Simulation summary

[rVV10] C8H4Cr2Se8P2 (Cmce): direction-averaged hole mass mh (harmonic mean) = 0.849 mₑ
[r²SCAN] Pb2STe (R3m), +1% biaxial strain in the (0001) plane: average electron effective mass = 0.18 mₑ
[DD-RSH-CAM] PtHf2S6 (P-3m1): theoretical bandgap = 1.42 eV
[PBEsol+DMFT] SnIn2Fe6Sb (P-6m2), fixed Pd6In2SnSb cell: largest long-lived d-shell local moment in the paramagnetic state = 2.506 μ_B, maximum equal-time d-shell moment = 2.716 μ_B
[MS-PBEl] WPS5 (C2/c): theoretical bandgap = 0.00 eV
[SevenNet-l3i5 (machine-learned potential)] YLi2RbCl6 (R-3): incompressibility = 14 GPa
[r²SCAN] NiAs-type AlAs (P63/mmc), +1% biaxial strain in the (0001) plane: theoretical bandgap = 0.00 eV; vs observed: unstrained AlAs (F-43m): band gap = 2.16 eV (approximate)
[MACE-MPA-0 (machine-learned potential)] Zn2CdMgO4 (I-4m2) (remark: without LO-TO splitting): highest phonon wavenumber at q = 0 (without LO–TO splitting) = 475 cm^-1
[PBEsol+U] Cs2NpCl6 (Fm-3m): magnetic moment = 0.33 μB per atom
[r2SCAN+rVV10] ScHTeSe (Cmc21) (remark: doubtful: it includes the strain energy of another functional's geometry): E_f = -0.99 eV/atom
[r²SCAN] Ag3Au5Al6 (Amm2), at 10 GPa: maximum distance from Al to its first-shell neighbors = 3.347 Å, (V − V0)/V0 = -6.885 %
[rVV10] C6H6N2O4Se (Cc): G_Hill = 7.25 GPa, aggregate Young's modulus Y (VRH) = 19.15 GPa, Poisson's ratio νH in the Hill approximation = 0.321
[Stillinger-Weber (force field)] Hg4SSe2Te (R3m), +1.5% (10-10) biaxial strain: strain-induced change in total energy = 2.897 meV atom⁻¹, average in-plane stress (tensile positive) = 1.080 GPa
[PBEsol] HgAsP (C2), -1.2% strain applied along the [010] axis: atomic volume = 21.3 Å3/atom
[PBEsol] Y2O3 (Pbca), fixed In2O3 cell: lowest q = 0 optical phonon frequency ν_opt (minus sign if imaginary) = 55.10 cm^-1, relative permittivity εr (electronic contribution, averaged over directions) = 4.420, zero-frequency electronic refractive index (directional average) = 2.102; vs observed: unstrained Y2O3 (Ia-3): electronic permittivity = 3.7 (from n squared), refractive index = 1.89 (polycrystal, at 1060 nm)
[r²SCAN] Au2Ru3Sc6 (Immm): density of states within about 0.4 eV of the Fermi energy = 0.482 states/eV per atom